DFT results

We ran r2SCAN meta-GGA on τ-Al3Ni20B6 and found that its bulk modulus B0 is 239 GPa. When monoclinic LiP (lithium monophosphide) [P21/c, No. 14] is calculated with r2SCAN meta-GGA, the bulk modulus B0 is 43 GPa. When ThPt2 [I4/mmm] is calculated with r2SCAN meta-GGA, the bulk modulus B0 is 159 GPa. We ran r2SCAN meta-GGA on orthorhombic Ca2Al2O5 (C2A) [Ima2, No. 46] and found that its bulk modulus B0 is 155 GPa. When Sr2SbH [P4/mmm] is calculated with r²SCAN+rVV10, the bulk modulus B0 is 35 GPa. We ran r²SCAN+U on triclinic Mg5O10As2 [P-1, No. 2] and found that its bulk modulus B0 is 68 GPa. We ran r2SCAN meta-GGA on tetragonal InNi2Y2 [P4/mbm, No. 127] and found that its bulk modulus B0 is 87 GPa. When FeSi-type RuSi [P213] is calculated with r2SCAN meta-GGA, the bulk modulus B0 is 222 GPa. We ran r2SCAN meta-GGA on rhombohedral HfCa4O6 [R-3c, No. 167] and found that its bulk modulus B0 is 99 GPa. We ran r2SCAN meta-GGA on hexagonal tantalum diboride and found that its bulk modulus B0 is 317 GPa. As measured, TaB2 (P6/mmm) has a bulk modulus of 336.3 GPa (AlB2-type hexagonal, powder, equation of state from high-pressure X-ray diffraction). We ran r2SCAN meta-GGA on umangite (Cu3Se2) and found that its bulk modulus B0 is 83 GPa. When cubic TiCu3Te4 [P-43m, No. 215] is calculated with r2SCAN meta-GGA, the bulk modulus B0 is 30 GPa. When Tm2TeO6 [P42/mnm] is calculated with r2SCAN meta-GGA, the bulk modulus B0 is 180 GPa. When KMn3O6 [C2/c] is calculated with r²SCAN+U, the bulk modulus B0 is 60 GPa. We ran r²SCAN+rVV10 on Y3Au4Zn2 [Amm2] and found that its bulk modulus B0 is 103 GPa. When cubic Ti4InS8 [F-43m, No. 216] is calculated with r2SCAN meta-GGA, the bulk modulus B0 is 66 GPa.